Calculated properties

* UCo5Si3 [P4/mmm]: rev-vdW-DF2 magnetic moment per atom 0.51 Bohr magnetons per atom
* tetragonal barium chromium sulfide (BaCrS2) [#129], -3% biaxial strain parallel to (001): HSE06 hybrid DFT magnetic moment per atom 1.00 Bohr magnetons per atom
* pre-perovskite PbTiO3 [I4/m], -3.6% uniaxial strain along [001], other dimensions held: MACE-MPA-0 (machine-learned potential) E_strain 10.43 meV per atom, uniaxial tensile stress (negative in compression) -6.213 GPa
* B2 IrAl, +1.5% biaxial strain parallel to (111): DFT-LDA E_strain 8.618 meV per atom, average of the two in-plane principal stresses (tension taken as positive) 6.943 GPa
* tetragonal magnesium lead tin selenide (Mg2Pb2SnSe5) [#139]: r2SCAN meta-GGA calculated minimum direct energy gap 0.444 eV
* rhombohedral lanthanum zirconium nitride (LaZrN2) [#166], +2.25% biaxial strain parallel to (0001): rev-vdW-DF2 mean density of states in a window of roughly ±0.2 eV centred on EF 0.272 states/eV per atom, mean Fermi speed 7.262 10⁵ m/s, E_strain 13.51 meV per atom, average of the two in-plane principal stresses (tension taken as positive) 6.594 GPa
* monoclinic strontium mercury phosphide (Sr3Hg2P4) [#12]: PET-MAD-S 1.6 (machine-learned potential) (remark: without LO-TO splitting) top zone-centre optical mode 402 cm-1
* D023 MnPd3 [I4/mmm], -1% biaxial strain in the (100) plane: DFT (PBEsol) mean atomic volume 14.3 A^3/atom; vs expt.: unstrained MnPd3 (I4/mmm): volume = 14.83 Å³/atom (diffraction)
* trigonal radium bismuth oxide (RaBi2O6) [#162]: SCAN E_f -1.42 eV/atom
* tetragonal Pt4Cd3Al intermetallic [#139]: HSE06 hybrid DFT c33 225.8 GPa, c44 67.53 GPa, Poisson's ratio (Hill) 0.341, polycrystalline longitudinal sound velocity 4.074 km/s, vt (polycrystal) 2.001 km/s, elastic-constant Debye temperature TD 263.5 K
* triclinic In3Ga3NP4As [#1], +1.5% biaxial strain in (010), no Poisson relaxation: HSE06 hybrid DFT calculated band gap 0.86 eV
* tetragonal Pt3In intermetallic [#139], +1.6% [110] uniaxial strain: HSE06 hybrid DFT mean atomic volume 16.3 A^3/atom; vs expt.: unstrained Pt3In (Pm-3m): volume = 15.86 Å³/atom (diffraction)
* ferroelectric lithium tantalate, +2% [1-100] uniaxial strain: r2SCAN meta-GGA E_strain 2.437 meV per atom, uniaxial tensile stress (negative in compression) 4.101 GPa
* tetragonal cobalt nickel silicide (CoNi5Si3) [#119]: DFT-LDA mean density of states in a window of roughly ±0.2 eV centred on EF 0.446 states/eV per atom
* trigonal CaB2F8 [#164], +1.6% biaxial strain parallel to (0001): r2SCAN+rVV10 electron effective mass 0.85 m_0
* trigonal HfTaCN [#156]: HSE06 hybrid DFT mean density of states in a window of roughly ±0.2 eV centred on EF 0.332 states/eV per atom
* tetragonal MgZr2Mo intermetallic [#123]: SOGGA11 (remark: doubtful: it relaxed to a cell whose proportions differ from the given one's by over 8%) E_f -0.04 eV/atom
* monoclinic NiPd2CuSn4 intermetallic [#12], -1.2% [001] uniaxial strain: HSE06 hybrid DFT mean density of states in a window of roughly ±0.2 eV centred on EF 0.306 states/eV per atom, E_strain 0.589 meV per atom, uniaxial tensile stress (negative in compression) -0.706 GPa
* tetragonal iron cadmium germanide (Fe4Cd3Ge) [#123]: PET-OMat-S (machine-learned potential) Voigt–Reuss–Hill shear modulus 34.97 GPa, E_Hill 90.83 GPa, c11 120.5 GPa, c12 36.19 GPa, c13 67.08 GPa, c33 96.19 GPa
* cubic MnRu intermetallic [#221]: PBEsol+DMFT max. long-lived d moment (PM state) 3.001 μB, largest unscreened (instantaneous) d-shell local moment 3.307 μB
* Ba2MnWO6 [I4/mmm]: DFT (PBEsol) (remark: not the ground state) mean atomic volume 13.5 A^3/atom
* monoclinic ordered Zr0.5Hf0.5PdSi2 [#6]: DFT (PBEsol) E_f -0.57 eV/atom
* tetragonal MgPtGa intermetallic [#107]: RPA@r2SCAN E_f -0.64 eV/atom
* orthorhombic strontium copper oxide (SrCu2O3) [#65], uniaxial ε_[001] = +3%, ε⊥ = 0: DFT-LDA mean density of states in a window of roughly ±0.2 eV centred on EF 0.307 states/eV per atom